DFT results

NbN [Fm-3m], P = 1.5 GPa; DFT (PBEsol); volume: 10 Å³/atom; vs measured: NbN (Fm-3m) at ambient pressure: volume 10.50 Å³/atom (diffraction)
Sn3ZnO4 [R3m], P = 0.5 GPa; rev-vdW-DF2; volume: 17 Å³/atom
NiFe [Pm-3m], at 7.5 GPa; SCAN; volume: 11 Å³/atom; vs measured: NiFe (P4/mmm) at ambient pressure: volume 11.49 Å³/atom (diffraction)
luzonite-type In0.75Ga0.25As [P-43m]; DFT (PBE); volume: 28 Å³/atom
BaInBO3F2 [P-62c]; PBE+D3(BJ); volume: 14 Å³/atom
MgReSbBi [I4/mmm], at 1 GPa; optB88-vdW; volume: 24 Å³/atom
RhPt2 [P-3m1], (0001) in-plane biaxial strain of +0.75%; DFT (PBE); volume: 15 Å³/atom
KLaTi2O6 [I-42m]; DFT (PBEsol); volume: 12 Å³/atom
BaPbZr2O6 [P4/mmm], +1% biaxial strain in the (001) plane; DFT (PBE); volume: 15 Å³/atom
Ga2AlAs3 [Imm2], +1% uniaxial strain parallel to [010]; PET-OMAD-S (machine-learned potential); volume: 23 Å³/atom
B2 YZn [Pm-3m]; DFT (r2SCAN); volume: 23 Å³/atom; vs measured: volume 22.56 Å³/atom (diffraction)
Sb2In2Se3Te3 [Pm]; DFT-LDA (remark: doubtful: it relaxed to a cell whose proportions differ from the given one's by over 8%); volume: 30 Å³/atom
SnGe7S2Se6 [Pm]; rev-vdW-DF2; volume: 23 Å³/atom
InGaAlN3 [P3m1]; DFT-LDA; volume: 12 Å³/atom
ZrHf5C6 [C2/m]; DFT (PBE); volume: 13 Å³/atom
InGa3SeS3 [P3m1]; PBEsol+D3(BJ); volume: 22 Å³/atom
CuNiSi2O6 [C2/c]; PBE+U; volume: 11 Å³/atom
ordered Sn0.125Si0.875C [Pm], (001) in-plane biaxial strain of -0.75%; PET-OMAD-S (machine-learned potential); volume: 11 Å³/atom
ordered CdS0.75Se0.25 [P3m1]; r²SCAN+SOC; volume: 26 Å³/atom
Ba2ZrSnO6 [P4/mmm], +1% uniaxial strain parallel to [110]; DFT (PBEsol); volume: 14 Å³/atom
Ti3TaSi8 [Cm]; DFT (PBEsol); volume: 14 Å³/atom
Zn2NF [P-4m2], P = 5 GPa; DFT-LDA; volume: 13 Å³/atom
Ba2OBr2 [Ibam]; DFT-LDA; volume: 29 Å³/atom
PbSi4CGe4 [R3m], P = 6 GPa; GFN1-xTB (tight binding); volume: 20 Å³/atom